First-principles data

Crystal  Symmetry  Case  Functional  Remark  Result  measured
CuC2N2O2  P-1, triclinic  -  r2SCAN+D3(BJ)  not the ground state  theoretical band gap 0.75 eV  -
ordered LaAl0.5In0.5O3  P21/c, monoclinic  -  MACE-MPA-0+D3(BJ) (machine-learned potential)  -  volume 12.5 Å³/atom  -
Ca3PBr3  Pm-3m  -  DFT (PBEsol)  without LO-TO splitting  top optical phonon 227 cm-1  -
Ra2SeF2  I4/mmm, tetragonal  -  PET-MAD-S 1.6 (machine-learned potential)  -  volume 27.7 Å³/atom  -
BiIn2SbTe6  Pm, monoclinic  +1.5% biaxial strain in the (001) plane  rVV10  without LO-TO splitting  top optical phonon 138 cm-1  -
KInO2  R-3m, rhombohedral  -  PBEsol+D4  -  theoretical band gap 2.31 eV  -
ordered SnS0.25Se0.25Te0.5  R3m, rhombohedral  +3.6% biaxial strain in the (11-20) plane, other dimensions held  PET-OMat-S (machine-learned potential)  doubtful: the cells may differ in a second way, such as a distortion that only some of them made, so their differences needn't come from the stated change  lowest optical phonon at the zone centre (negative if imaginary) 26.01 cm⁻¹  -
tetradymite-type Sb2SeTe2  R-3m  at 3 GPa  rVV10  -  volume 30.2 Å³/atom  Sb2SeTe2 (R-3m) at ambient pressure: volume 30.32 Å³/atom (302 K, diffraction)
ordered Pt5Si0.5Ge0.5  P-1, triclinic  -  PET-OMAD-S (machine-learned potential)  doubtful: it relaxed to a cell whose proportions differ from the given one's by over 8%  energy of formation -0.24 eV/atom  -
Ga3B2NAs4  R3m  -  DFT (PBEsol)  without LO-TO splitting  top optical phonon 642 cm-1  -
ordered AlAs0.4Sb0.6  R-3m, rhombohedral  -3% biaxial strain in the (11-20) plane, other dimensions held  hybrid DFT (HSE06)  -  density of states within about 0.2 eV of the Fermi level 0.322 states/eV per atom; energy relative to the unstrained cell 22.16 meV/atom; mean in-plane stress, positive in tension -6.029 GPa  -
BeGa2Te3Se  P1, triclinic  -  hybrid DFT (HSE06)  -  theoretical band gap 1.71 eV  -
PoGa2S4  I4/m  -  r2SCAN+D3(BJ)  -  energy of formation -0.69 eV/atom  -
InAlGa2P4  Amm2  on the lattice of InAlGa2As4  TASK  -  theoretical smallest direct gap 1.907 eV  -
InGa3Al2Sb6  Pmm2  -  DFT (PBEsol)  -  lowest optical phonon at the zone centre (negative if imaginary) 35.68 cm⁻¹; mean lattice thermal conductivity at 300 K 14.21 W/(m K); mean lattice thermal conductivity at 300 K with a single isotope of each element 14.34 W/(m K)  -
Pb3Sn2S3Se2  R3m, rhombohedral  -  DFT (r2SCAN)  doubtful: the cell's symmetry or starting geometry may have kept it from a lower structure  lattice constant c 51.89 Å; mean distance to the nearest neighbour 2.967 Å; shortest distance from Se to its first shell of neighbours 3.004 Å; longest distance from Se to its first shell of neighbours 3.072 Å  -
VMo  Pm-3m, cubic  -  DFT (r2SCAN)  -  energy of formation -0.13 eV/atom  -
PdCd2Au  Fmmm, orthorhombic  -  DFT (PBEsol)  -  density of states within about 0.4 eV of the Fermi level 0.346 states/eV per atom; highest zone-centre vibration of the computed cell 173.5 cm⁻¹  -
Co4Zn  I4/m, tetragonal  at 8 GPa  PET-OMat-S (machine-learned potential)  -  volume 10.8 Å³/atom  -
InCu3O2  R-3m, rhombohedral  at 5 GPa  DFT (PBEsol)  -  lattice constant a 5.549 Å; density 6.526 g/cm³; mean distance to the nearest neighbour 1.912 Å; change in volume -6.995 %  -
BaTa2As2O11  R-3m, rhombohedral  +2.4% biaxial strain in the (11-20) plane  r2SCAN+SOC  -  theoretical smallest direct gap 3.174 eV  -
Be3Zn2Te5  R3m, rhombohedral  -  DFT (PBEsol)  -  energy of formation -0.34 eV/atom  -
VNbGe4  C2/m  -  hybrid DFT (HSE06)  -  lowest optical phonon at the zone centre (negative if imaginary) 131.2 cm⁻¹  -
Ta8Hg  I4/mmm  -  DFT (r2SCAN)  without LO-TO splitting  top optical phonon 184 cm-1  -